Task: estimate the M05-2X result for barium bismuth oxyborate (space group C2/m).
Answer: calculated minimum direct band gap 7.701 eV

Task: estimate the HSE result for β-barium hexafluorozirconate ((001) in-plane biaxial strain of +1.5%).
Answer: calculated minimum direct band gap 8.774 eV, total energy per atom referenced to zero strain 2.484 meV per atom and ⟨σ_∥⟩ (tension positive) 1.760 GPa

Q: What does DD-r²SCANH give for As1 Ga4 N1 P2 (space group I-42m)?
A: The calculated minimum direct band gap is 1.592 eV.

Task: estimate the DSH result for Ac1 K2 Sb1 Te4 (space group P2/m).
Answer: calculated minimum direct band gap 2.116 eV

Q: What does EV93 give for Cd6S2Te3Se (space group Cm)?
A: The calculated minimum direct band gap is 0.792 eV.

Q: What does evGW@r²SCAN give for Ge1 Si3 (space group Cmcm) ((001) in-plane biaxial strain of -2.25%)?
A: The calculated minimum direct band gap is 0.772 eV.

Task: estimate the DSH result for Al1 H1 Se2 (space group Cm).
Answer: calculated minimum direct band gap 3.741 eV

Task: estimate the GGA-PBEsol result for Al1 Ga1 P1 Sb1 (space group Pmm2).
Answer: calculated minimum direct band gap 0.341 eV

Task: estimate the HISS result for Ag3 K1 Se4 Zr1 (space group P-43m) (-0.8% axial strain in the [110] direction).
Answer: calculated minimum direct band gap 3.211 eV, total energy per atom referenced to zero strain 0.072 meV per atom and uniaxial normal stress (compression negative) -0.093 GPa

Task: estimate the HSE result for Ga1 In2 P3 (space group I-4m2) (at a pressure of 1 GPa).
Answer: calculated minimum direct band gap 1.711 eV

Q: What does TASK give for 3R-molybdenum disulfide (+1% axial strain in the [1-100] direction)?
A: The calculated minimum direct band gap is 1.961 eV.

Task: estimate the GW (G0W0@r²SCAN) result for La2Se3 (space group C2/c).
Answer: calculated minimum direct band gap 3.154 eV
In the lab, La2Se3 (I-43d) shows a band gap of 2.3 eV.

Task: estimate the N12-SX result for Be1 Hg2 Se5 Zn2 (space group I-4m2) (+2.4% axial strain in the [100] direction).
Answer: calculated minimum direct band gap 1.317 eV

Task: estimate the HSE result for C1 Ca2 F2 N2 (space group P-3m1).
Answer: calculated minimum direct band gap 5.316 eV

Q: What does r²SCAN0 give for HfO2 (space group Pca21)?
A: The calculated minimum direct band gap is 7.443 eV.
Experimentally, HfO2 (monoclinic, P21/c) has a smallest direct gap of 5.61 eV (powder, 300 K, diffuse reflectance).

Task: estimate the mTASK result for MgGa2SiN4 (space group I-42m).
Answer: calculated minimum direct band gap 4.254 eV